According to DFT (PBEsol), Be5Hg3S7Se (P3m1) (+0.8% biaxial strain in the (10-10) plane) has an atomic volume of 18.4 Å³ per atom.
According to r²SCAN+rVV10, Zn5Be2S7 (R3m) has an atomic volume of 17.9 Å³ per atom.
According to PET-OMat-S (machine-learned potential), UBa2Na2O2S4 (P-1) has an atomic volume of 24.0 Å³ per atom. Measurements on UBa2Na2O2S4 (P-1) find a volume of 22.92 Å³/atom (100 K, diffraction).
At the r2SCAN meta-GGA level, Ni3Cu3Co2 (Pm) shows an atomic volume of 10.9 Å³ per atom.